Simulation summary

Crystal	Space group	Case	Theory	Remark	Result	experiment
monoclinic CrSr2NaF8	P2_1/c, No. 14	-	r²SCAN+U	-	volume 13.8 Å³/atom	volume 13.91 Å³/atom (diffraction)
AgAuCF6	P-1	-	r²SCAN+rVV10	-	magnetic moment 0.01 μB/atom	-
tetragonal Sn3UPm	P4/mmm, No. 123	-	DFT-r2SCAN	4f moments left out; the magnetic order is undecided	largest atomic moment 2.95 μB; magnetisation 0.00 T; size of the spin polarisation at Fermi level 0.00 %; lead of parallel spins over the best other order -1 meV per magnetic atom	-
monoclinic WZnO3	C2/c, No. 15	-	r²SCAN+U	-	gain of the lowest order found, collinear or not, over the try's own 0.0 meV per magnetic atom; gain of a non-collinear order with the crystal held 0.0 meV per magnetic atom; gain of a non-collinear order over the lowest collinear one 0.0 meV per magnetic atom; gain of a non-coplanar order over the lowest flat or collinear one 0.0 meV per magnetic atom; lead of the lowest order, collinear or not, over parallel spins 9 meV per magnetic atom; magnetisation with spins free to turn 0.00 T	-
orthorhombic Cu4Nb	Pmma, No. 51	-	DFT-r2SCAN	-	density 9.07 g/cm³; energy above competing phases 11 meV/atom; cohesive energy 4.40 eV/atom; states at Fermi level 0.28 per eV per atom	-
LaMg2MnGaP4	Pnma	-	r²SCAN+rVV10	-	volume 22.2 Å³/atom	-
rhombohedral Fe6Mn2Ta	R-3, No. 148	-	DFT-r2SCAN	-	formation energy 0.08 eV/atom	-
rhombohedral Zn2Ni2CoP2S2	R-3m, No. 166	-	r²SCAN+rVV10	the magnetic order is undecided	magnetic moment 0.00 μB/atom	-
triclinic Mo3HfO6	P-1, No. 2	-	DFT-r2SCAN	-	formation energy -2.36 eV/atom	-
RbTiCdAs2	P4222	-	DFT-r2SCAN	the magnetic order is undecided	magnetic moment 0.20 μB/atom	-
monoclinic Sr2AlGeRu2O10	Pc, No. 7	-	r²SCAN+U	-	bulk modulus 124 GPa	-
cubic Fe4Mn3F18	I-43m, No. 217	start: r²SCAN	spin-polarised G₀W₀@r²SCAN (with r²SCAN+U's spin-orbit coupling added)	-	band gap by G0W0 from r2SCAN with spin-orbit coupling 4.33 eV; splitting of the conduction edge between the spins by G0W0 from r2SCAN with spin-orbit coupling 2.91 eV; margin from the conduction edge up to the lowest empty d level by G0W0 from r2SCAN with spin-orbit coupling 0.00 eV	-
cubic Sn4Rh3RuFe3Ti4	P-43m, No. 215	double counting: fixed, bands: r2scan, kelvin: 600	r²SCAN+DMFT at 600 K with a fixed double counting, paramagnetic	-	paramagnet's gap by DMFT 0.0 eV; paramagnet's largest lasting local moment along one axis by DMFT 0.74 μB; largest instantaneous local moment along one axis by DMFT 1.80 μB	-
GdIn3O6	P21/c	-	DFT-r2SCAN	-	formation energy -2.29 eV/atom	-
triclinic NiW3	P-1, No. 2	-	DFT-r2SCAN	-	formation energy 0.03 eV/atom	-
tetragonal Mn2NiO6	P4_2/mnm, No. 136	-	r²SCAN+U	-	formation energy -1.40 eV/atom	-
trigonal FeCoLi4S4	P3m1, No. 156	-	DFT-r2SCAN	-	volume 16.1 Å³/atom	-
tetragonal In2PtSe5	I4_1, No. 80	-	r²SCAN+rVV10	-	formation energy -0.56 eV/atom	-
hexagonal CuSrO2	P6/mmm, No. 191	-	r²SCAN+U	-	formation energy -1.66 eV/atom	-
rhombohedral ZrY2GeSe6	R3, No. 146	without spin polarization	r²SCAN+rVV10	-	volume 26.6 Å³/atom	-
AgZrNS	Pmn21	-	AFQMC on cohesion (against r²SCAN)	-	correction by AFQMC to the cohesive energy 0.12 eV per atom	-
LiAg2F6	Pc	-	HSEsol	-	formation energy -1.47 eV/atom	-
monoclinic Ta2Sc2N	C2/m, No. 12	-	DFT-r2SCAN	-	volume 16.7 Å³/atom	-
Ba2Sr3(BO3)3Cl	C2221	-	DD-RSH-CAM with spin-orbit coupling	-	calculated band gap 7.57 eV	-
orthorhombic CaSc2O4 (calcium scandate)	Pnma, No. 62	(001) slab	DFT-r2SCAN	-	ionization potential 5.98 eV	-
δ-tungsten mononitride	P-6m2, No. 187	-	DFT-r2SCAN	-	volume 10.2 Å³/atom	volume 10.23 Å³/atom (diffraction)
cubic FeMoGe	F-43m, No. 216	-	r²SCAN+rVV10	-	magnetic moment 0.00 μB/atom	-
orthorhombic AlFeSr2O5	Ima2, No. 46	-	r²SCAN+U	the crystal is unstable	energy to give off O2 6.12 eV per molecule	-
AgMg2(PO4)2	P21/c	-	DFT-r2SCAN	-	density 3.74 g/cm³; energy above competing phases 16 meV/atom; cohesive energy 5.12 eV/atom	-
cubic CuMnTi2	Fm-3m, No. 225	-	DFT-r2SCAN	-	density 6.57 g/cm³; energy above competing phases 73 meV/atom; cohesive energy 4.19 eV/atom; states at Fermi level 0.88 per eV per atom	-
orthorhombic TiBiSiO5	P2_12_12_1, No. 19	-	r²SCAN+U+rVV10	-	formation energy -2.58 eV/atom	-
rhombohedral Rh3La5Se2	R-3m, No. 166	(01-12) slab	DFT-r2SCAN	-	work function 2.30 eV	-